Simulation summary

(100)-oriented Ag₅Br₂F₃ surface in C2/m, No. 12, 20.6 Å film / HSEsol+SOC / theoretical smallest direct gap 1.091 eV
In₂Se₄Zn in P3m1, No. 156 / HSE06+D3(BJ) / theoretical smallest direct gap 0.759 eV [experiment: In2Se4Zn (phase not stated): smallest direct gap 2.0 eV]
(100)-oriented AsIn₃P₂ surface in Pmn2₁, No. 31, 8.4 Å film / TASK / theoretical smallest direct gap 2.079 eV
orthorhombic P₂Si in Pnma, No. 62, two-dimensional structure, 2 layers / HISS / theoretical smallest direct gap 2.409 eV / hole mass (harmonic mean over directions) 2.284 m_e [experiment: bulk P2Si (orthorhombic layered, Pnma): smallest direct gap 2.26 eV (polarisation-resolved reflectance contrast)]
S₇SeZr₄ in Cm, No. 8, two-dimensional structure, 2 layers / rVV10 / theoretical smallest direct gap 0.974 eV
InBSb2 in P3m1, (11-20) surface, 6.1 Å film / hybrid DFT (HSE06) / theoretical smallest direct gap 0.713 eV
IrMgTaZn in F-43m, No. 216 / hybrid DFT (HSE06) / theoretical smallest direct gap 1.275 eV
InAlPAs in Cm / sX-LDA / theoretical smallest direct gap 1.434 eV